crystal & space group & system & functional & remark & volume [Å³ per atom] & experiment \\
\hline
cadmium selenide & No. 194 & - & DFT-r2SCAN & - & 23.3 & CdSe (P63mc): volume 28.05 Å³/atom (diffraction) \\
Tl2AuCuO2 & C2/m & - & PBE+U+D4 & doubtful: it relaxed to a cell whose proportions differ from the given one's by over 8% & 21.4 & - \\
Hf₃CN₂ & No. 164 & - & DFT-PBEsol & - & 11.7 & - \\
ordered Cs₀.₅Na₀.₅I & No. 164 & - & DFT-PBEsol & - & 44.0 & - \\
Hf3ZrCN3 & R3m & +1% uniaxial strain along [0001] & DFT (LDA) & - & 11.6 & - \\
NbSSe & No. 187 & - & GFN1-xTB (tight binding) & - & 16.6 & - \\
HfMoCN & P3m1 & -3.6% biaxial strain in the (0001) plane & MACE-MPA-0 (machine-learned potential) & - & 10.9 & - \\
V₄CN₃ & No. 156 & at 4.5 GPa & DFT-PBE & - & 10.7 & - \\
sodium sulphate-V & - & - & MACE-MPA-0+D3(BJ) (machine-learned potential) & - & 12.7 & volume 12.67 Å³/atom (diffraction) \\
ordered W₀.₅Mo₀.₅ & No. 146 & -2.4% biaxial strain in the (10-10) plane & MACE-MPA-0 (machine-learned potential) & - & 15.8 & - \\
Ga₄Al₃As₇ & No. 8 & -1.2% biaxial strain in the (100) plane & GFN1-xTB (tight binding) & - & 22.6 & - \\
alpha-quartz silicon dioxide & - & at 3 GPa & DFT (LDA) & - & 11.5 & SiO2 (P3221) at ambient pressure: volume 12.56 Å³/atom (diffraction) \\
CoNiAl₂ & No. 65 & - & MEAM (force field) & doubtful: it relaxed to a cell whose proportions differ from the given one's by over 8% & 11.9 & - \\
In3Sn2 & C2/m & - & MACE-MPA-0 (machine-learned potential) & doubtful: it relaxed to a cell whose proportions differ from the given one's by over 8% & 27.4 & - \\
Co2SSe & P21/m & - & DFT-PBE & - & 16.5 & - \\
Be₁₅Tm₆Fe₈ & No. 225 & - & DFT-PBE & - & 12.6 & - \\